DFT results

| Compound | Space group | System | Functional | Remark | Result | measured |
|---|---|---|---|---|---|---|
| Lu2Mn3Ru | P63/mmc | - | r²SCAN | - | formation energy -0.26 eV per atom | - |
| Fe₁₀V₉O₃₀ | P1 | - | r2SCAN+U | the magnetic order is undecided | maximum local magnetic moment 3.98 Bohr magnetons; lowest energy among non-FM spin configurations, referenced to FM -65 meV per magnetic atom | - |
| Ti4CO4 | P-3 | - | r2SCAN+rVV10 | - | maximum local magnetic moment 0.62 Bohr magnetons; saturation magnetisation μ_0M_s 0.00 T; magnitude of the spin polarization at the Fermi level 0.00 %; lowest energy among non-FM spin configurations, referenced to FM -8.3 meV per magnetic atom | - |
| NaLaTc₂O₆ | Pmc2₁ | - | HSE06 | - | total magnetic moment per atom 0.00 Bohr magnetons per atom | - |
| FeV₂O₄ | Fd3̄m | - | r2SCAN+U+rVV10, by a search for non-collinear orders | - | total magnetic moment allowing for noncollinear order 1.82 μB per formula unit | - |
| NiCoMoS4 | P-42m | - | r2SCAN+rVV10 | - | formation energy -0.40 eV per atom | - |
| LiAlO2 | I-42d | - | r²SCAN | - | cell volume per atom 10.1 Å^3/atom | LiAlO2 (P41212): volume 10.52 Å³/atom (diffraction) |
| FeZrO₄ | C2/c | - | r2SCAN+U | - | crystallographic density D_x 5.60 g/cm3 | - |
| VSn₄ | Cmmm | - | r²SCAN | - | maximum local magnetic moment 2.17 Bohr magnetons; saturation magnetisation μ_0M_s 0.00 T; magnitude of the spin polarization at the Fermi level 0.00 %; lowest energy among non-FM spin configurations, referenced to FM -170.2 meV per magnetic atom | - |
| YB4 | P4/mbm | - | revTPSS | - | cell volume per atom 10.0 Å^3/atom | volume 10.16 Å³/atom (diffraction) |
| La₂Co₂S₅ | Pnma | - | HSE06+D3 | - | computed band gap E_g 2.00 eV | - |
| Cs2Cu2Te7Se | P21 | - | DD-r2SCANH with spin-orbit coupling | - | offset of the lowest direct gap above the band gap computed with DD-r²SCANH 0.00 eV | - |
| V4MnFe3 | P4/mmm | (111) surface | r²SCAN | - | specific surface energy 2.67 J/m^2 | - |
| TaMoCrC | P4/nmm | - | r²SCAN | - | cell volume per atom 13.1 Å^3/atom | - |
| V₃In | Cmcm | - | r²SCAN | - | cell volume per atom 15.6 Å^3/atom | - |
| Tl₄TiO₄ | P2₁/c | - | r2SCAN+rVV10 | - | cell volume per atom 21.9 Å^3/atom | - |
| ScTiPt₂ | C2 | - | r²SCAN | - | formation energy -1.16 eV per atom | - |
| NaZnAl₂N₃ | Pmn2₁ | - | r²SCAN | - | computed E_g^dir 1.24 eV | - |
| Zr₃Nb₂Sn₂Si | Cmcm | - | the RPA on formation and cohesion (on r2SCAN's orbitals) | from hcp Zr and white Sn | ΔE_f^RPA -0.65 eV per atom | - |
| Mn₄AlSnGe | P4mm | - | r²SCAN | the magnetic order is undecided | total magnetic moment per atom 0.58 Bohr magnetons per atom | - |
| Mn2Au2O5 | P2/c | - | r2SCAN+U | - | cell volume per atom 12.5 Å^3/atom | - |
| CsRbCu₄F₁₂ | I4̄m2 | (112) facet | r2SCAN+rVV10 | perhaps lowered by a distortion | specific surface energy 0.59 J/m^2 | - |
| RhTi₄N₃ | R3̄m | - | r²SCAN | - | crystallographic density D_x 6.40 g/cm3; energy relative to competing phases 50 meV atom⁻¹; cohesive energy (E_coh) 6.44 eV per atom; electronic DOS g(E_F) 0.63 per eV per atom | - |
| BaSc2Se4 | P2/m | (001) surface | r²SCAN | - | specific surface energy 0.50 J/m^2 | - |
| LiReO4 | I-43m | - | r²SCAN | - | cell volume per atom 30.4 Å^3/atom | LiReO4 (P-1): volume 14.47 Å³/atom (diffraction) |
| Fr₂CsAu₃Bi₂ | R3̄m | (0001) facet | r²SCAN | may be polar | specific surface energy 0.22 J/m^2 | - |
| NbSiO4 | P1 | - | r²SCAN | - | formation energy -2.87 eV per atom | - |
| Fe₂ZnGa | P4/mmm | (221) facet | r²SCAN | - | vacuum work function 4.41 eV | - |
| Mg₂Nb₂MnIr₃ | Pn3̄m | - | r²SCAN | - | crystallographic density D_x 11.56 g/cm3; energy relative to competing phases 73 meV atom⁻¹; cohesive energy (E_coh) 5.54 eV per atom; electronic DOS g(E_F) 0.447 per eV per atom | - |
| Lu₂ZrO₅ | I4̄m2 | - | r²SCAN | - | cell volume per atom 13.1 Å^3/atom | - |
| alpha-NaVO₂ | - | double counting: following, bands: pbesol, kelvin: 600 | PBEsol+DMFT at 600 K | - | relative contribution of one type of magnetic ion to the states at the poorer band edge (DMFT) 86 % | - |
| FeAlSb | P3m1 | - | r2SCAN+rVV10 | the magnetic order is undecided | maximum local magnetic moment 2.72 Bohr magnetons; saturation magnetisation μ_0M_s 0.46 T; magnitude of the spin polarization at the Fermi level 17 %; lowest energy among non-FM spin configurations, referenced to FM 0.0 meV per magnetic atom | - |